First-principles data

V4IrNi3 [R-3m, rhombohedral], at 1.5 GPa | GGA-PBEsol | lattice constant a: 4.099 Å | lattice constant c: 20.09 Å | density: 9.751 g/cm³ | mean distance to the nearest neighbour: 2.385 Å | shortest distance from Ir to its first shell of neighbours: 2.606 Å | longest distance from Ir to its first shell of neighbours: 2.724 Å
In4Te2SeS [R3m, rhombohedral], +0.75% biaxial strain in the (0001) plane | HSE06+D3 | lattice constant a: 4.173 Å | lattice constant c: 51.59 Å | density: 5.285 g/cm³ | mean distance to the nearest neighbour: 2.717 Å | shortest distance from In to its first shell of neighbours: 2.595 Å | longest distance from In to its first shell of neighbours: 2.808 Å
CsKPdSe2 [Imm2, orthorhombic] | HSE | lattice constant a: 3.821 Å | lattice constant b: 7.761 Å | lattice constant c: 10.29 Å | density: 4.750 g/cm³ | mean distance to the nearest neighbour: 2.905 Å
CrMnNi6 [P4/mmm, tetragonal] | GGA-PBEsol | lattice constant a: 3.493 Å | lattice constant c: 7.001 Å | density: 8.925 g/cm³ | mean distance to the nearest neighbour: 2.454 Å
Cr3Co [Pm-3n, cubic] | GGA-PBEsol | lattice constant a: 4.432 Å | density: 8.197 g/cm³ | mean distance to the nearest neighbour: 2.282 Å | shortest distance from Co to its first shell of neighbours: 2.478 Å | longest distance from Co to its first shell of neighbours: 2.478 Å
TiSTe [P3m1, trigonal], +1.2% biaxial strain in the (0001) plane | r²SCAN+D3(BJ) | lattice constant a: 3.625 Å | lattice constant c: 18.78 Å | density: 4.837 g/cm³ | mean distance to the nearest neighbour: 2.538 Å | shortest distance from Te to its first shell of neighbours: 2.793 Å | longest distance from Te to its first shell of neighbours: 2.795 Å
Pd2B [Pnnm, orthorhombic], +2.25% biaxial strain in the (001) plane | r²SCAN | lattice constant a: 4.826 Å | lattice constant b: 5.248 Å | lattice constant c: 3.082 Å | density: 9.517 g/cm³ | mean distance to the nearest neighbour: 2.107 Å | shortest distance from Pd to its first shell of neighbours: 2.107 Å; vs observed: Pd2B (Pnnm): a = 4.692, b = 5.127, c = 3.11 Å (diffraction, on the paper's own axes); unstrained Pd2B (anti-CaCl2 type, Pnnm): density = 9.93 g/cm³ (calculated from lattice constants, X-ray)
LuAu2 [P6/mmm, hexagonal] | r²SCAN | lattice constant a: 4.658 Å | lattice constant c: 3.275 Å | density: 15.35 g/cm³ | mean distance to the nearest neighbour: 2.843 Å | shortest distance from Au to its first shell of neighbours: 2.689 Å | longest distance from Au to its first shell of neighbours: 2.689 Å
SbN2F5 [Immm] | HSE06+D3 | lattice constant a: 4.050 Å | density: 2.899 g/cm³ | mean distance to the nearest neighbour: 1.689 Å
LiFeBr2I2 [C2, monoclinic], +1.5% biaxial strain in the (001) plane | HSE | lattice constant a: 9.271 Å | lattice constant b: 11.38 Å | lattice constant c: 6.389 Å | density: 3.279 g/cm³ | mean distance to the nearest neighbour: 2.457 Å | shortest distance from I to its first shell of neighbours: 2.552 Å
YIrAgAl5 [C2/m, monoclinic], +1% uniaxial strain along [010] | r²SCAN | lattice constant a: 8.436 Å | lattice constant b: 9.782 Å | lattice constant c: 8.032 Å | density: 5.970 g/cm³ | mean distance to the nearest neighbour: 2.576 Å | shortest distance from Ag to its first shell of neighbours: 2.539 Å
SrRuFeO6 [P312, trigonal] | r²SCAN | lattice constant a: 5.011 Å | lattice constant c: 5.424 Å | density: 4.794 g/cm³ | mean distance to the nearest neighbour: 1.934 Å